DFT results

| compound | symmetry | system | method | remark | result | observed |
|---|---|---|---|---|---|---|
| KNaPt₄S₃Se₃ | Cm | - | PBE | - | volume 24.2 A^3/atom | - |
| beta-copper(I) tetraiodomercurate(II) | I-42m | +1.2% axial strain in the [110] direction | PBE | - | volume 35.2 A^3/atom | unstrained Cu2HgI4 (I-42m): volume = 32.45 Å³/atom (diffraction) |
| Ni2Ge | P63/mmc | -1% biaxial strain in the (0001) plane | PET-MAD-S 1.6 (machine-learned potential) | - | volume 11.3 A^3/atom | - |
| AlLa₂O₆Sc | P4/mmm | under 8 GPa pressure | LDA (VWN) | - | theoretical band-gap energy 2.99 eV | - |
| AlBPSb | R3m | - | PBEsol+D3(BJ) | - | theoretical smallest valence-to-conduction band gap at the same k-point 1.655 eV | - |
| LiNbO3-type zinc metagermanate | R3c | - | TPSS | - | CBM effective mass 0.21 mₑ | - |
| ordered Ta₀.₄Nb₀.₆N | P-6m2 | -2.25% equibiaxial strain in (0001) | PBE | without LO-TO splitting | top zone-centre optical mode 630 cm-1 | - |
| Heusler TaRu2Al | Fm-3m | - | optB88-vdW | - | enthalpy of formation -0.73 eV/atom | - |
| Cd₅S₅SeZn | P31m | - | PET-OMat-S (machine-learned potential) | - | elastic stiffness coefficient c44 16.69 GPa; ν_VRH 0.343; longitudinal wave velocity of the polycrystalline aggregate 4.085 km s⁻¹; aggregate shear-wave velocity VS 2.000 km s⁻¹; Debye temperature from elastic wave velocities 226.6 K | - |
| phenacite-type germanium nitride | - | - | PBEsol | - | unit cell dimension a 8.051 angstrom; lattice parameter c 3.082 angstrom; density 5.259 g cm⁻³; average nearest-neighbour interatomic distance 1.836 angstrom | a = 8.028, c = 3.077 Å (β); Ge3N4 (rhombohedral, R-3): density = 5.25 g/cm³ (pycnometry) |
| Cu₂S₂Se₂W | P2 | +1.5% axial strain in the [010] direction | rev-vdW-DF2 | - | unit cell dimension a 5.334 angstrom; cell length b 5.530 angstrom; lattice parameter c 5.446 angstrom; density 5.511 g cm⁻³; average nearest-neighbour interatomic distance 2.303 angstrom; minimum distance from Cu to its nearest neighbors 2.298 angstrom | - |
| Ge5Sn | I-4m2 | - | GFN1-xTB (tight binding) | - | volume 25.5 A^3/atom | - |
| RbCr3NbO9 | Pmn21 | - | r2SCAN | - | net spin moment 0.43 μB per atom | - |
| C₃HfTi₂ | P-3m1 | - | LDA | doubtful: it includes the strain energy of another functional's geometry | enthalpy of formation -0.91 eV/atom | - |
| CdZn3Se4 | R3m | - | MACE-MPA-0 (machine-learned potential) | - | volume 25.2 A^3/atom | - |
| ordered Ga₀.₅Al₀.₅As | C222 | +1.5% equibiaxial strain in (010) | PBE | - | unit cell dimension a 5.836 angstrom; cell length b 17.02 angstrom; lattice parameter c 5.838 angstrom; density 4.235 g cm⁻³; average nearest-neighbour interatomic distance 2.500 angstrom; minimum distance from As to its nearest neighbors 2.496 angstrom | - |
| YSc2N3 | P4/mmm | - | PET-MAD-S 1.6 (machine-learned potential) | - | softest optical mode frequency at q = 0 (negative if unstable) 111.5 cm-1 | - |
| O₈Ru₃W | C2/m | -4.5% equibiaxial strain in (010) | PBEsol | - | DOS within ~0.4 eV of EF 0.611 states/eV per atom; energy difference ΔE with respect to the unstrained lattice 16.29 meV per atom; ⟨σ∥⟩ (tension positive) -6.108 GPa | - |
| CrO₉W₂ | Cmmm | - | PBE | doubtful: it includes the strain energy of another functional's geometry | enthalpy of formation -1.87 eV/atom | - |
| Co₂InSn | P4mm | under 4 GPa pressure | r2SCAN | - | theoretical band-gap energy 0.00 eV | - |
| ordered Sr₀.₂₅Ca₀.₇₅Si₂ | C222 | -3.6% uniaxial deformation along [010], cell otherwise fixed | r²SCAN+D4 | - | theoretical band-gap energy 0.00 eV | - |
| alpha-quartz silica | P3₂21 | - | non-SCC DFTB (tight binding) | - | volume 12.3 A^3/atom | volume = 12.57 Å³/atom (diffraction) |
| scandium aluminate perovskite | - | +0.75% equibiaxial strain in (010) | PBEsol | - | largest O–ligand distance in the first coordination shell 2.327 angstrom; (010) out-of-plane strain -0.690 % | - |
| I₃NaPb | Pm-3m | - | PBEsol | - | theoretical smallest valence-to-conduction band gap at the same k-point 1.125 eV | - |